Computed values

Formula  Space group  System  Theory  Result  experimental value
Y2AuZn  #123  Y_Zn[0] defect, 32-atom cell  DFT-LDA  density of states within about 0.4 eV of the Fermi level 0.932 states/eV per atom  -
RhAl5  #140  -  DFT-LDA  density of states within about 0.4 eV of the Fermi level 0.336 states/eV per atom  -
Fe3Ge  Pm-3m  -  r2SCAN+rVV10  density of states within about 0.4 eV of the Fermi level 0.452 states/eV per atom; spin polarisation near the Fermi level -3.68 %; largest spin moment on one atom 2.730 μB  ordered moment 2.2 μB (for Fe, magnetization and Mossbauer spectroscopy)
La4YSe5  I4/mmm  P substituting for Se (next to 6 La), 1 in 25  DFT-LDA  density of states within about 0.4 eV of the Fermi level 0.501 states/eV per atom  -